Computed values

1. ordered WS1.5Se0.5 (P3m1): PET-OMAD-S+D3(BJ) (machine-learned potential) mean atomic volume 17.1 Å3/atom
2. In2Cs2Br3Cl3 (Fmm2): DFT-LDA mean atomic volume 32.7 Å3/atom
3. TiSiC2 (Cm), -0.8% (001) biaxial strain: PET-OMat-S (machine-learned potential) mean atomic volume 11.8 Å3/atom
4. Ga2IrMn (P4/mmm): GGA-PBEsol mean atomic volume 13.4 Å3/atom
5. NbTaS5 (I4mm), under an applied pressure of 2 GPa: PET-OMAD-S (machine-learned potential) mean atomic volume 32.2 Å3/atom
6. HfTiS4 (P-3m1), +2% biaxial strain in the (0001) plane: MACE-MPA-0+D3(BJ) (machine-learned potential) mean atomic volume 20.8 Å3/atom
7. CoPt3Al6 (P3m1): EAM (force field) mean atomic volume 15.9 Å3/atom
8. Co4Ru2MoW (Amm2), +2% (001) biaxial strain: PET-OMat-S (machine-learned potential) mean atomic volume 12.8 Å3/atom
9. VAlSr2O6 (Fm-3m): GGA-PBEsol mean atomic volume 10.9 Å3/atom
10. double perovskite InCs2SbBr6: GGA-PBEsol mean atomic volume 38.1 Å3/atom
11. IrPtCu (P3m1): PET-OMat-S (machine-learned potential) mean atomic volume 14.1 Å3/atom
12. ordered Sn0.5Si0.5O2 (P2), +1.2% (100) biaxial strain: GGA-PBEsol mean atomic volume 14.2 Å3/atom
13. SiO2 (Ama2): non-SCC DFTB (tight binding) mean atomic volume 14.1 Å3/atom [experiment: SiO2 (P3121): volume = 12.62 Å³/atom (diffraction)]
14. PbSiGe2 (P-4m2), +1% biaxial strain in the (001) plane: GGA-PBEsol mean atomic volume 26.1 Å3/atom
15. ZnMgSi2N4 (P21), +0.75% (001) biaxial strain: PET-OMAD-S (machine-learned potential) mean atomic volume 10.6 Å3/atom
16. Nb4W3 (R-3m): r²SCAN mean atomic volume 17.6 Å3/atom